DFT results

SiO2 (Pna21), +3% biaxial strain in the (001) plane / PET-MAD-S 1.6 (machine-learned potential) / volume: 15.5 Å³ per atom [experiment: unstrained SiO2 (P3121): volume 12.62 Å³/atom (diffraction)]
NbAs (#186) / WC / mean Fermi velocity: 2.297 10⁵ m/s / energy relative to the I41md structure: 836.4 meV/atom
YInGa$_{2}$O$_{6}$ (#164) / PBEsol / lowest optical phonon at the zone centre (negative if imaginary): 90.72 cm⁻¹ / mean electronic relative permittivity: 4.434 / long-wavelength refractive index (mean over directions): 2.106 / birefringence (extraordinary less ordinary index): -0.005
BC8 Ge / rSCAN / density of states within about 0.2 eV of the Fermi level: 0.165 states/eV per atom
NiAs-type PtSb (#194) / PBE / elastic constant C13: 89.38 GPa / elastic constant C33: 227.3 GPa / elastic constant C44: 26.09 GPa / Poisson's ratio (Hill average): 0.382 / longitudinal speed of sound in a polycrystal: 3.688 km/s / transverse speed of sound in a polycrystal: 1.614 km/s
WMo (#65), +1.6% uniaxial strain along [001] / PBE (remark: doubtful) / energy relative to the unstrained cell: 4.049 meV/atom
TlPbI$_{3}$ (#221) / GW (G0W0@PBE) / calculated smallest direct gap: 1.794 eV [experiment: TlPbI3 (Cmcm): band gap 2.3 eV]
BiSbO$_{2}$Te$_{2}$ (#65), at 6 GPa / PBE / density of states within about 0.2 eV of the Fermi level: 0.324 states/eV per atom
Ni$_{3}$Pd (#25) / r2SCAN / calculated band gap: 0.00 eV
D022 TaAl$_{3}$ / PBE (remark: without LO-TO splitting) / top optical phonon: 349 cm⁻¹
Mg$_{4}$ZnO$_{5}$ (#87) / PBE / lattice constant a: 6.748 Å / lattice constant c: 4.262 Å / density: 4.152 g/cm³ / mean distance to the nearest neighbour: 2.114 Å
NbOI2, sheet / PBEsol (remark: doubtful) / hole mass (harmonic mean over directions): 1.932 m_e
AlNb$_{2}$AsS$_{4}$ (#164) / PBEsol (remark: doubtful) / density of states within about 0.2 eV of the Fermi level: 0.184 states/eV per atom
Li$_{7}$Mn$_{4}$IrO$_{12}$ (#5) / LDA / net moment: 0.58 μB per atom
Sn$_{4}$SSe$_{2}$Te (#8) / PBE / volume: 29.2 Å³ per atom
Li$_{3}$PS$_{4}$ (#121), at 2.5 GPa / PBEsol / hole mass (harmonic mean over directions): 1.139 m_e
TiSnTaS$_{6}$, two-dimensional (2D) nanosheet / LDA / density of states within about 0.2 eV of the Fermi level: 0.191 states/eV per atom
LuFe$_{2}$O$_{4}$ (#12), +1% biaxial strain in the (001) plane / MACE-MPA-0 (machine-learned potential) / volume: 13.2 Å³ per atom [experiment: unstrained LuFe2O4 (R-3m): volume 12.34 Å³/atom (diffraction)]
Ba3NAs (Pm-3m), +1% uniaxial strain along [111], other dimensions held / r2SCAN / calculated band gap: 0.24 eV
Pb2ZrTiO6 (P4mm) / PBEsol / lowest optical phonon at the zone centre (negative if imaginary): 40.32 cm⁻¹ / mean electronic relative permittivity: 6.542 / long-wavelength refractive index (mean over directions): 2.558 / birefringence (extraordinary less ordinary index): -0.085 [experiment: PbZr0.5Ti0.5O3 (alloy, P4mm): refractive index 2.54 (film, ellipsometry at 633 nm); PbZr0.5Ti0.5O3 (perovskite, P4mm): electronic permittivity 5.64 (film, spectroscopic ellipsometry)]
Se (#51), +0.75% biaxial strain in the (010) plane / PET-OMat-S (machine-learned potential) (remark: doubtful: it relaxed to a cell whose proportions differ from the given one's by over 8%) / volume: 26.1 Å³ per atom [experiment: unstrained Se (P21/c): volume 29.81 Å³/atom (299 K, diffraction)]
HfTi$_{3}$O$_{8}$ (#65), -1.5% biaxial strain in the (100) plane / PBEsol / hole mass (harmonic mean over directions): 2.648 m_e / energy relative to the unstrained cell: 9.696 meV/atom / mean in-plane stress, positive in tension: -9.319 GPa
HgTiO3 (R-3c), +2% uniaxial strain along [1-100] / PBEsol / energy relative to the unstrained cell: 2.998 meV/atom / uniaxial stress, positive in tension: 4.345 GPa
FeSi-type RuSi / HSE06@PBE / calculated band gap: 0.47 eV [experiment: band gap 0.31 eV (activated resistivity)]
GeSi3 (Pmc21) / GFN1-xTB (tight binding) / calculated band gap: 0.27 eV
YNbO$_{4}$ (#4), -2.4% biaxial strain in the (100) plane / PBE / calculated band gap: 2.45 eV [experiment: unstrained YNbO4 (C2/c): optical gap 4.3 eV (luminescence excitation spectrum)]
Ga$_{3}$InN$_{4}$ (#8) / PBE / lattice constant a: 12.20 Å / lattice constant b: 3.302 Å / lattice constant c: 5.742 Å / density: 6.170 g/cm³ / mean distance to the nearest neighbour: 1.990 Å / β of the conventional cell: 117.8 °
Sr2HfTiO6 (Amm2) / SevenNet-l3i5 (machine-learned potential) / energy of formation: -3.25 eV per atom
Ta2RuCu (P4mm) / PET-OMat-S (machine-learned potential) / lowest optical phonon at the zone centre (negative if imaginary): 126.6 cm⁻¹
MoVSe$_{4}$ (#187) / PBE / net moment: 0.15 μB per atom
CdSbS$_{2}$Br (#12), +3% uniaxial strain along [100] / r2SCAN / energy relative to the unstrained cell: 2.818 meV/atom / uniaxial stress, positive in tension: 1.172 GPa
Nb$_{3}$WO$_{8}$ (#12), -0.75% uniaxial strain along [010] / PBEsol / lattice constant a: 9.912 Å / lattice constant b: 5.598 Å / lattice constant c: 4.949 Å / density: 7.141 g/cm³ / mean distance to the nearest neighbour: 1.998 Å / shortest distance from O to its first shell of neighbours: 1.963 Å